Simulation summary

Within HSE03, trigonal Mg2ZnO3 [P-3m1, trigonal] (ε_biax = +1% in the (0001) plane) is found to have a theoretical VBM–CBM gap of 4.6 eV.

LiCdH2 [P4/mmm] (at 10 GPa) was studied in vdW-DF-cx, where its theoretical VBM–CBM gap equals 0.0 eV.

Within rSCAN, monoclinic Ga2Al2As3Sb [Pm, monoclinic] is found to have an average electron effective mass of 0.12 m_0.

AuCu3-type YSn3 [Pm-3m] (on the lattice of YPb3) was studied in PET-MAD-S 1.6 (machine-learned potential) (remark: without LO-TO splitting), where its top zone-centre optical mode equals 112 1/cm.

Within PET-OMAD-S (machine-learned potential), trigonal ordered In0.5Ga0.5N [P3m1, trigonal] (uniaxially strained by +0.5% along [0001]) is found to have an average volume per atom of 13 Å³ per atom.

Within MACE-MPA-0 (machine-learned potential), tetragonal Ba3Ru2O7 [I4/mmm, tetragonal] (uniaxially strained by +1% along [001]) is found to have an E(ε) − E(0) of 0.554 meV atom⁻¹ and a uniaxial stress (+ tensile, − compressive) of 1.174 GPa.

hexagonal LiCu2 [P6/mmm, hexagonal] was studied in rSCAN (remark: doubtful), where its avg. Fermi velocity v_F equals 9.691 10⁵ m/s.

monoclinic CoNi3B2 [C2, monoclinic] (ε_biax = -1.2% in the (100) plane) was studied in DFT (PBE), where its maximum first-shell bond length around boron equals 2.152 angstrom and its out-of-plane strain ε_⊥ for the (100) orientation equals 1.235 %.

Within rSCAN, monoclinic ZrGeSiO6 [P2, monoclinic] (with the lattice vectors of TiGeSiO6) is found to have a theoretical VBM–CBM gap of 5.3 eV.

When Ba0.5Sr0.5TiO3 (alloy, Pm-3m) is measured, the optical gap is 3.05 eV (film, spin-coated at 5500 rpm on Si, annealed at 850 C, Tauc plot from reflectance). Within DFT (PBEsol), cubic BaSrTi2O6 [Fm-3m, cubic] is found to have a theoretical VBM–CBM gap of 1.8 eV.

Within WC, a nanosheet of SnS2 is found to have an EA of 5.2 eV.

Within DFT (PBE), CdHgS2 [R3m] (-2.4% biaxial strain in the (0001) plane) is found to have an E(ε) − E(0) of 9.266 meV atom⁻¹ and a mean in-plane stress σ_∥ (positive = tensile) of -2.243 GPa.

In the lab, ZnTe (F-43m) shows a highest zone-centre phonon of 176.8 cm⁻¹ (inelastic neutron scattering at room temperature). ZnTe [F-43m] was studied in DFT (PBE) (remark: without LO-TO splitting), where its top zone-centre optical mode equals 167 1/cm.

Within optB88-vdW, orthorhombic Y3TaO7 [Cmcm, orthorhombic] (under an applied pressure of 16 GPa) is found to have a hole effective mass (harmonic mean over directions) of 1.868 m_0.

Within DFT (PBEsol), tetragonal Pb2HfTiO6 [P4/mmm, tetragonal] (under an applied pressure of 4.5 GPa) is found to have a dilatation ΔV/V of -2.302 %.

Experiment gives unstrained BN (hexagonal, AA' stacking, P63/mmc) a highest zone-centre phonon of 1366 cm⁻¹ (Raman spectroscopy). Within GFN1-xTB (tight binding), BN [P-6m2] (+0.75% shear strain between [1-100] and [0001]) (remark: doubtful: differences from other cells or methods may come from unequal k-meshes, smearings or other settings; without LO-TO splitting) is found to have a top zone-centre optical mode of 1255 1/cm.

Measurements on LuNi2B2C (I4/mmm) at ambient pressure find a = 3.462 Å (298 K). LuNi2B2C [I4/mmm] (at 4 GPa) was studied in DFT (PBE), where its lattice parameter a equals 3.448 angstrom, its unit cell dimension c equals 10.49 angstrom, its crystallographic density D_x equals 8.686 g/cm³, its nearest-neighbor distance averaged over all atoms equals 1.837 angstrom, its shortest C–neighbor distance in the first coordination shell equals 1.486 angstrom and its maximum first-shell bond length around carbon equals 1.486 angstrom.

TaMo [Cmmm] (+2.25% biaxial strain in the (100) plane, other dimensions held) was studied in DFT-LDA, where its density of states N(E) averaged over approximately E_F ± 0.2 eV equals 0.771 states/eV per atom and its avg. Fermi velocity v_F equals 6.216 10⁵ m/s.

When MnO (Fm-3m) is measured, the volume is 10.96 Å³/atom (diffraction). MnO [R-3m] was studied in PET-OMat-S (machine-learned potential) (remark: doubtful), where its average volume per atom equals 12 Å³ per atom.

Si3Ge5 [Pmm2] (+0.75% biaxial strain in the (100) plane) was studied in Tersoff (force field) (remark: without LO-TO splitting), where its top zone-centre optical mode equals 485 1/cm.

Within DFT (PBE), tetragonal Sr2TiNbO6 [P4/mmm, tetragonal] (uniaxially strained by +0.8% along [100]) is found to have a unit cell dimension c of 7.993 angstrom, a crystallographic density D_x of 5.298 g/cm³, a nearest-neighbor distance averaged over all atoms of 2.149 angstrom, a shortest Ti–neighbor distance in the first coordination shell of 1.990 angstrom, a maximum first-shell bond length around titanium of 2.020 angstrom and an avg. transverse strain ε_T of -0.172 %.

Within Stillinger-Weber (force field), trigonal CdZn2S3 [P3m1, trigonal] (uniaxially strained by +3% along [11-20]) is found to have an E(ε) − E(0) of 6.360 meV atom⁻¹ and a uniaxial stress (+ tensile, − compressive) of 3.207 GPa.

trigonal ordered W0.5Mo0.5N [P3m1, trigonal] (-2.4% (0001) biaxial strain, out-of-plane dimension fixed) was studied in DFT (PBE), where its theoretical VBM–CBM gap equals 0.0 eV.

A nanosheet of GeSb2Se4 (-2% equibiaxial in-plane strain) was studied in rev-vdW-DF2, where its nearest-neighbor distance averaged over all atoms equals 2.766 angstrom, its z_max − z_min of the atomic positions equals 10.75 angstrom, its shortest Se–neighbor distance in the first coordination shell equals 2.614 angstrom and its maximum first-shell bond length around selenium equals 2.987 angstrom.

Within rVV10, tetragonal MgSnS2 [P4/nmm, tetragonal] is found to have an average volume per atom of 27 Å³ per atom.

NbS2 [P-3m1] (+2% biaxial strain in the (0001) plane) was studied in DFT-LDA, where its density of states N(E) averaged over approximately E_F ± 0.2 eV equals 0.627 states/eV per atom and its avg. Fermi velocity v_F equals 4.352 10⁵ m/s.

Within TPSS, trigonal AlBAs2 [P-3m1, trigonal] is found to have a density of states N(E) averaged over approximately E_F ± 0.2 eV of 0.316 states/eV per atom.

CuPt-ordered GaP0.5As0.5 was studied in PET-OMat-S+D3(BJ) (machine-learned potential), where its energy relative to the P3m1 ordering with 33% unlike pairs equals 0.062 meV atom⁻¹.

Within r2SCAN+rVV10, WSTe [R3m] is found to have a theoretical lowest direct bandgap of 1.667 eV.

Within r2SCAN+rVV10, TaHfSe4 [P2/m] is found to have a density of states N(E) averaged over approximately E_F ± 0.2 eV of 0.331 states/eV per atom.

Within HSE06 hybrid DFT, a nanosheet of SrSnF2I2 (remark: doubtful) is found to have an EA of 3.5 eV.

A nanosheet of InTe was studied in PW91 (remark: without LO-TO splitting), where its top zone-centre optical mode equals 196 1/cm.